GFN1-xTB (tight binding) run on GeSi₃ in R3m, uniaxial strain ε = -2.4% along [0001] (remark: doubtful: the gap is so narrow that the bands may be inverted) finished: hole mass (harmonic mean over directions) = 0.371 m_e
DFT-PBE run on AlGaN₂ in P3m1, constrained to the InAlN₂ lattice finished: hole mass (harmonic mean over directions) = 0.487 m_e
DFT-PBE run on Ca2Zn2S3Se in P3m1 finished: hole mass (harmonic mean over directions) = 0.481 m_e, shear modulus (Hill average) = 6.06 GPa, Young's modulus (Hill average) = 17.42 GPa, elastic constant C11 = 62.89 GPa, elastic constant C12 = 34.66 GPa
DFT-PBEsol run on O₆SnSr₂Zr in Amm2 (remark: doubtful) finished: hole mass (harmonic mean over directions) = 1.341 m_e
DFT-PBE run on S₆Sb₂TiZn in R3 finished: hole mass (harmonic mean over directions) = 0.619 m_e
PBEsol+D3(BJ) run on matlockite-type lanthanum oxide chloride, (100) in-plane biaxial strain of +3% (remark: doubtful) finished: hole mass (harmonic mean over directions) = 1.012 m_e
DFT (LDA) run on Zr2N2S in P63/mmc, +0.75% shear strain between [1-100] and [11-20] finished: hole mass (harmonic mean over directions) = 0.449 m_e, energy relative to the unstrained cell = 0.178 meV/atom, shear stress = 0.503 GPa
DFT-PBEsol run on BaPbHf2O6 in P4/mmm, -1.6% biaxial strain in the (001) plane (remark: doubtful) finished: hole mass (harmonic mean over directions) = 1.473 m_e
DFT (r2SCAN) run on BaO₂Sn in R3m finished: hole mass (harmonic mean over directions) = 1.101 m_e
r²SCAN+D3(BJ)-ATM run on Al₂LaO₆Y in P4/mmm (remark: doubtful) finished: hole mass (harmonic mean over directions) = 0.865 m_e
DFT-PBEsol run on hafnium(IV) silicate in I4₁md finished: hole mass (harmonic mean over directions) = 1.681 m_e
DFT-PBEsol run on Cs₂F₂GaH₄Li in C2/m, uniaxial strain ε = -1% along [001] (remark: doubtful) finished: hole mass (harmonic mean over directions) = 0.858 m_e
DFT-PBE run on O₂RbSb in C2/c, constrained to the CsSbO₂ lattice (remark: doubtful) finished: hole mass (harmonic mean over directions) = 2.728 m_e
LAK run on Ca₂O₆SnZr in Amm2 (remark: doubtful) finished: hole mass (harmonic mean over directions) = 1.661 m_e
DFT (LDA) run on Ag2TaNbO6 in R-3 finished: hole mass (harmonic mean over directions) = 1.579 m_e
DFT-PBE run on GeHfTe₄ in Cmc2₁ finished: hole mass (harmonic mean over directions) = 0.437 m_e
DFT-PBE run on Ba₂O₆ScTa in Amm2, uniaxial strain ε = +0.5% along [010] (remark: doubtful) finished: hole mass (harmonic mean over directions) = 1.624 m_e
DFT-PBE run on Ge₅Si₉ in C2, under biaxial strain of +1.6% in the (001) plane, other dimensions fixed finished: hole mass (harmonic mean over directions) = 0.159 m_e, mean in-plane stress, positive in tension = 2.892 GPa
DFT (LDA) run on CdTe₂Zn in P3m1 finished: hole mass (harmonic mean over directions) = 0.182 m_e
GLLB-SC run on GeO₈Si₃ in C2/m finished: hole mass (harmonic mean over directions) = 1.319 m_e
DFT-PBE run on BaCaMgO₆Te in F-43m finished: hole mass (harmonic mean over directions) = 1.164 m_e
optB86b-vdW run on Na₂O₃Ta in C2/m finished: hole mass (harmonic mean over directions) = 1.625 m_e
r²SCAN+D4 run on cuprite red copper oxide, sheared by +1.5% between the [001] and [110] axes finished: hole mass (harmonic mean over directions) = 0.492 m_e; vs lab value: unstrained Cu2O (cuprite, Pn-3m): hole mass = 0.7 m_e (single crystal, 1.2 K, magneto-absorption up to 32 T with exciton level fit)
GFN1-xTB (tight binding) run on GeN₄Si₂ in P2₁/m, (100) in-plane biaxial strain of +2.4% finished: hole mass (harmonic mean over directions) = 2.247 m_e, energy relative to the unstrained cell = 12.88 meV/atom, mean in-plane stress, positive in tension = 7.118 GPa